Crystal & Symmetry & Case & Theory & Result & measured \\
\hline
luzonite (Cu$_3$AsS$_4$) & - & compare: mixture & GGA-PBE & DFT-PBE atomic volume 18.76 Å^3/atom; ΔE$_f$ (PBE) -0.211 eV/atom & Cu3AsS4 (Pmn21): volume 18.27 Å³/atom (diffraction), formation enthalpy -172.2 kJ/mol (powder, 298 K, EMF) \\
U2N2Te & I4/mmm & - & r²SCAN & exothermicity of the reaction with ice 1.12 eV per molecule & - \\
MgMnV2O6 & P1 & - & r²SCAN & calculated minimum direct energy gap 0.27 eV & - \\
Te$_2$Se & P3m1 & - & r2SCAN+rVV10 & heat of formation 0.0 eV/atom & - \\
Si$_2$O$_3$(OH)$_2$·3H$_2$O & P1 & - & r2SCAN+rVV10 & atomic volume 11 Å^3/atom & - \\
ZnAl2Te4 & I-4 & - & r²SCAN & heat of formation -0.6 eV/atom & - \\
NbCrF$_6$ & I4/mmm & - & r²SCAN & calculated bandgap energy 0.9 eV & - \\
Al$_3$Cu$_2$Zr & P6/mmm & - & r²SCAN & heat of formation -0.3 eV/atom & - \\
rubidium copper trichloride (RbCuCl$_3$) & P2$_1$/c & - & r2SCAN+rVV10 & atomic volume 25 Å^3/atom & RbCuCl3 (Pbcn): volume 25.63 Å³/atom (diffraction) \\
Ta$_2$NiS$_5$ & Cmcm & - & r²SCAN & calculated bandgap energy 0.0 eV & optical gap 0.27 eV (for direct transitions, at an unstated temperature, by infrared spectroscopy, on a single crystal) \\
Al$_2$Ba$_3$GeP$_3$ & Cc & - & a learned potential, which relaxed it where DFT didn't & volume V from ML-potential-only geometry optimization 27.84 Å^3/atom; formation energy of the structure optimised solely with a machine-learnt potential -0.925 eV/atom; E$_{hull}$ (ML potential only, no DFT relaxation) 96 meV atom⁻¹ & - \\
Cs2ThU3O12 & Fmmm & - & r²SCAN & net spin moment 0.0 μB per atom & - \\